Compound & Space group & Case & Theory & Remark & Result & experimental value \\
\hline
pyrite-type RhSe$_{2}$ & - & - & vdW-DF2 & - & volume 21.1 Å³/atom & volume 17.84 Å³/atom (diffraction) \\
tetragonal RhGa$_{3}$ & P4$_{2}$/mnm & - & B3LYP & - & energy of formation -0.52 eV/atom & formation enthalpy -179 kJ/mol (by direct synthesis calorimetry) \\
Li2O & Fm-3m & on the r2SCAN structure & AFQMC & in a supercell of 12 atoms, carried to the infinite crystal by the RPA & volume 8.1 Å³/atom & volume 8.18 Å³/atom (diffraction) \\
orthorhombic K$_{2}$O$_{2}$ & Cmce & - & r2SCAN meta-GGA & - & volume 18.9 Å³/atom & volume 19.10 Å³/atom (diffraction) \\